[r2SCAN0] Ga7RuB8F32 (P1, No. 1): V/N = 15 Å3/atom
[r2SCAN+U] γ-FeO2H (Cmcm, No. 63): formation enthalpy = -1.4 eV atom⁻¹; vs experimental value: formation enthalpy -549.6 kJ/mol (powder, 298.15 K, acid-solution calorimetry)
[DD-r2SCANH with spin-orbit coupling] Ga5InN6 (P3m1, No. 156): calculated bandgap energy = 2.9 eV
[derived from the study of a defect (r2SCAN, against HSE06's band edges), and from the study of self-trapping (r2SCAN, with the carrier's self-interaction removed)] VBiPbO5 (C2/m, No. 12): energy to replace an electron hole with H⁺ = -1.16 eV
[G0W0 with spin-orbit coupling] CdBeSe2 (I-42d): calculated bandgap energy = 3.1 eV
[r2SCAN+U] alpha-V2Cu3O8 (P-1, No. 2): incompressibility = 65 GPa; vs experimental value: bulk modulus 52 GPa (high-pressure synchrotron X-ray diffraction)
[DFT (r2SCAN)] ZnCdAc2 (Fm-3m, No. 225): formation enthalpy = -0.3 eV atom⁻¹
[DFT (r2SCAN)] ZrAuGa2 (P4/mmm), (111) surface: surface energy = 1.4 J/m2
[DFT (r2SCAN)] PtFe5 (Cmmm, No. 65), (112) surface: surface energy = 2.5 J/m2
[DFT (r2SCAN)] Ca3SrO4 (R-3m, No. 166): formation enthalpy = -3.1 eV atom⁻¹
[DFT (r2SCAN)] Zr3AlN (Cmcm), (010) surface: surface energy = 2.0 J/m2
[DFT (r2SCAN)] C40 CrSi2: formation enthalpy = -0.2 eV atom⁻¹; vs experimental value: formation enthalpy -100.5 kJ/mol (hexagonal, 298 K)
[DFT (r2SCAN)] HfC2N4 (Pbcn, No. 60): calculated bandgap energy = 3.1 eV
[DFT (r2SCAN)] Lu3Si4 (Immm, No. 71): elastic shear modulus = 67 GPa, Young's modulus = 165 GPa
[DFT (r2SCAN)] Fe2ScBC (Cmcm, No. 63): incompressibility = 185 GPa
[r2SCAN+U+rVV10] NiRb2O2 (I4/mmm, No. 139): net spin moment = 0.0 μ_B/atom
[DFT (r2SCAN)] Zn3HgSe4 (P-43m, No. 215): theoretical density = 6.09 g cm⁻³, energy relative to competing phases = 17 meV/atom, cohesion energy = 2.56 eV atom⁻¹
[DFT (r2SCAN)] Ti8O13 (R-3), (11-23) surface: IP = 3.7 eV
[revTPSS] Heusler MgNi2In (Fm-3m): V/N = 14 Å3/atom
[r2SCANh] Ta8Cu23TlSe32 (P-42m, No. 111): net spin moment = 0.0 μ_B/atom
[DFT (r2SCAN)] Ir2Fe3 (I4/mmm, No. 139): net spin moment = 1.4 μ_B/atom
[r2SCAN+rVV10] AuK2I (I4_1/amd, No. 141): net spin moment = 0.0 μ_B/atom
[DFT (r2SCAN)] W3B2 (P4/mbm, No. 127): V/N = 11 Å3/atom
[DFT (r2SCAN)] Cu2Mo3Se4 (P-1), neutral Cu vacancy, Cu-rich: formation enthalpy = 0.6 eV